BaAl2B2O7 (space group R32), +3% biaxial strain in the (0001) plane by DFT (PBEsol) → low-frequency dielectric constant 7
Ca3AsSb (space group Pmm2), +1% biaxial strain in the (001) plane by DFT (PBE) (remark: doubtful) → low-frequency dielectric constant 11
Sc2GaAl3N6 (space group P3m1) by DFT (LDA) → low-frequency dielectric constant 31
strontiofluorite (strontium fluoride) by AM05 → low-frequency dielectric constant 8; vs experiment: static permittivity 6.5 (fluorite, 298 K)
GeTiO4 (space group Cmmm) by DFT (PBE) (remark: doubtful) → low-frequency dielectric constant 149
wurtzite aluminum antimonide (space group P63mc), under biaxial strain of +1.2% in the (11-20) plane by DFT (PBE) (remark: doubtful) → low-frequency dielectric constant 13; vs experiment: unstrained AlSb (F-43m): static permittivity 12.04
ScAl3O6 (space group R-3) by DFT (r2SCAN) → low-frequency dielectric constant 12
CaGa2SnO6 (space group R-3), at 3 GPa by DFT (PBEsol) → low-frequency dielectric constant 11